magnesium orthogermanate in Fd-3m / r2SCAN / cell volume per atom: 10.0 Å³/atom [measured: volume = 10.01 Å³/atom (diffraction)]
Mo3TiC4 in C2/m / PBE (remark: doubtful: it includes the strain energy of another functional's geometry) / formation energy per atom: -0.20 eV atom⁻¹
FeYAsS in P4/nmm / PBE / net spin moment: 0.47 μB per atom
GaNiCo2N in P4/mmm / LDA / calculated VBM–CBM gap: 0.00 eV
zircon-type thulium vanadate, under uniaxial strain of +2% in the [110] direction / r2SCAN (remark: doubtful) / hole effective mass mh* harmonically averaged over directions: 7.955 m_e
Fe2Mo2NbSc in Imm2, under uniaxial strain of -1% in the [010] direction / PW91 / calculated VBM–CBM gap: 0.00 eV
GaBNAs in P-6m2, under 1 GPa pressure / PBEsol+D3(BJ) (remark: doubtful: it relaxed to a cell whose proportions differ from the given one's by over 8%) / cell volume per atom: 15.6 Å³/atom
CrHf4N5 in I4/m, ε_biax = -1% in the (001) plane / PBEsol / density of states within about 0.2 eV of the Fermi energy: 0.347 states/eV per atom / electron spin polarization in an energy window around EF: 7.24 % / maximum site-projected spin moment: 1.908 Bohr magnetons / energy relative to the unstrained structure: 4.870 meV atom⁻¹ / mean in-plane stress (negative in compression): -7.335 GPa
Au2S3I in R-3m / SevenNet-l3i5 (machine-learned potential) / cell volume per atom: 25.2 Å³/atom
PbSbAsO6 in P-31c, +2.4% biaxial strain in the (0001) plane / PBE / calculated VBM–CBM gap: 1.61 eV
InCu3O2 in Pmma / PBE+D3(BJ) / calculated VBM–CBM gap: 0.00 eV
rock-salt silver(I) bromide in Fm-3m, (111) biaxial strain, ε∥ = +1%, ε⊥ = 0 / WC / electron band mass: 0.18 m_e [measured: unstrained AgBr (Fm-3m): electron mass = 0.215 m_e]
Ti3HfN4Cl4 in Cmm2 / vdW-DF-cx / electron band mass: 0.42 m_e
yttrium orthoferrite in Pm-3m / PBE (remark: without LO-TO splitting) / highest optical phonon frequency at Γ: 699 cm-1
silicon nitride in P63/m, under a pressure of 20 GPa, starting symmetry P63/m / PBEsol+D3(BJ) / cell volume per atom: 9.6 Å³/atom [measured: Si3N4 (P63/m) at ambient pressure: volume = 10.39 Å³/atom (150 K, diffraction)]
MoZrN2 in P-6m2, ε_biax = +0.5% in the (0001) plane / r2SCAN (remark: without LO-TO splitting) / highest optical phonon frequency at Γ: 589 cm-1
sulfur hexachloride in Im-3m / rSCAN / density of states within about 0.2 eV of the Fermi energy: 0.796 states/eV per atom
HgCd2STe2 in P3m1, on the lattice of HgZn2STe2 / HSE06 / calculated lowest direct bandgap: 0.465 eV
TlZnSc in P63/mmc / r2SCAN+D3(BJ)-ATM / density of states within about 0.2 eV of the Fermi energy: 0.634 states/eV per atom
NbScCa2O6 in P4/mmm, using the Sr2ScNbO6 cell parameters / r2SCAN (remark: doubtful) / hole effective mass mh* harmonically averaged over directions: 1.403 m_e
cubic potassium niobium oxide, [001]–[110] shear strain: +2.25% / GW (G0W0 from PBE) / calculated VBM–CBM gap: 2.46 eV
ReW2NbSe8 in Pmm2 / HSEsol / calculated VBM–CBM gap: 1.18 eV
Ge5Si3 in Pmm2, +1.5% uniaxial strain along [100], other dimensions held / GFN1-xTB (tight binding) / energy relative to the unstrained structure: 2.103 meV atom⁻¹ / uniaxial normal stress (compression negative): 1.867 GPa
Al2GaIn5N8 in Cm, ε_biax = -3.6% in the (001) plane / r2SCAN / cell volume per atom: 13.0 Å³/atom